MnSiN2 (space group Pna21), -1% biaxial strain in the (010) plane; r2SCAN; conduction-band effective mass: 2.81 m_e
ordered HfMoS1.5Te2.5 (space group Pm); r2SCAN; computed E_g: 0.00 eV
HfZrO4 (space group P21/m), +1% uniaxial strain along [100]; HSE06@PBE; computed E_g: 6.32 eV
ScZn5 (space group P6/mmm); PBE; volume: 16.3 Å^3/atom
Li4HfCO6 (space group C2), at 16 GPa; r2SCAN; volume: 8.9 Å^3/atom
ordered Sc0.75In0.25N (space group C2/m), C2/m order with 42% unlike pairs; r2SCAN; volume: 11.8 Å^3/atom
ordered Ba0.5Sr0.5Hf0.5Zr0.5O3 (space group R-3m), +2% uniaxial strain along [1-100], other dimensions held; PBEsol; average nearest-neighbor distance: 2.250 Å; minimum first-shell coordination distance d_min of O: 2.070 Å; maximum distance from O to its first-shell neighbors: 2.112 Å
Ag3Cu3Sn2 (space group Pm), +2.4% biaxial strain in the (001) plane; PBEsol; volume: 16.2 Å^3/atom
SrCuMnAs2 (space group I-4m2); PBEsol; volume: 19.4 Å^3/atom
rhombohedral BiAlO3 (space group R3c); HSE06@PBE; computed E_g: 4.09 eV
TiMoN2 (space group P-3m1); TPSS; volume: 9.9 Å^3/atom
Se (space group P3_121), -3% biaxial strain in the (0001) plane; r2SCAN+D3(BJ) (remark: doubtful: it relaxed to a cell whose proportions differ from the given one's by over 8%); elastic strain energy: 5.121 meV/atom; average in-plane normal stress (+ tensile, − compressive): -0.741 GPa
fluorite-type PtGa2; PBEsol; ΔE_f: -0.58 eV per atom
IrRuCo2 (space group P4/mmm); LDA (VWN); magnetic moment per atom: 0.42 μB per atom
Mn5FeSn2 (space group Amm2), at 10 GPa; AM05; magnetic moment per atom: 1.17 μB per atom
cinnabar (HgS) (space group P3_221); r2SCAN; m_h* (harmonic average over directions): 1.041 m_e
Ag2PdSn (space group P3m1), at 8 GPa; PBEsol; near-Fermi-level density of states (DOS, window half-width ≈ 0.4 eV): 0.348 states/eV per atom
VSnS3Se (space group P3m1); PBE; magnetic moment per atom: 0.18 μB per atom
tetragonal BiOBr (space group P4/nmm), +1.6% biaxial strain in the (001) plane; r2SCAN; computed E_g: 2.37 eV [lab value: unstrained BiOBr (P4/nmm): band gap 2.8 eV]
ordered Ge0.5Sn0.5O2 (space group P2_1/c); r2SCAN; computed E_g: 1.92 eV
LaLuAl2O6 (space group I-42m), +2.4% uniaxial strain along [001]; PET-OMAD-S (machine-learned potential); volume: 10.6 Å^3/atom
ordered CuCl0.75Br0.25 (space group P3m1), +1.2% uniaxial strain along [1-100]; PBEsol (remark: doubtful); average transverse strain: -0.427 %
WMo3S8 (space group Imm2); PBE+D3(BJ); m_h* (harmonic average over directions): 0.696 m_e
B1 YSb, at 6 GPa; PBE; computed E_g: 0.00 eV
Pb2AlTaO6 (space group P4/mmm); PBEsol; theoretical density: 9.804 g/cm³; average nearest-neighbor distance: 2.083 Å; lattice parameter a: 3.946 Å; lattice parameter c: 7.815 Å; ⟨d_NN⟩ (Pb site, 12-fold coordination): 2.788 Å
Cs2LiInCl6 (space group P4/mmm), +1.6% biaxial strain in the (001) plane; r2SCAN; conduction-band effective mass: 0.65 m_e
orthorhombic NiGe (space group Pnma), -1.6% biaxial strain in the (100) plane; PET-OMat-S (machine-learned potential); volume: 13.5 Å^3/atom [lab value: unstrained NiGe (Pnma): volume 13.40 Å³/atom (diffraction)]
LiHgCrF6 (space group P-31c); PBE+U; ΔE_f: -2.66 eV per atom
Zn2SbI (space group P-6m2); revPBE; computed E_g: 0.00 eV
Mn3TeO6 (space group R-3); PBE (remark: not the ground state); maximum local spin moment: 4.460 μB
YSiGeNbO8 (space group I-4m2); PBEsol; conduction-band effective mass: 2.33 m_e
monoclinic Nb6C5; PBEsol; minimum first-shell coordination distance d_min of C: 2.103 Å; maximum distance from C to its first-shell neighbors: 2.252 Å